Calculated properties

hexagonal diamond Si in P63/mmc by PBE (remark: without LO-TO splitting) → maximum zone-center phonon frequency (no LO-TO splitting) 506 1/cm [experimental value: highest zone-centre phonon 516 cm⁻¹ (4-layer polytype, powder, Raman at room temperature)]
rhombohedral Cu5NiO8 in R-3m by MACE-MPA-0 (machine-learned potential) → volume 10.2 Å³/atom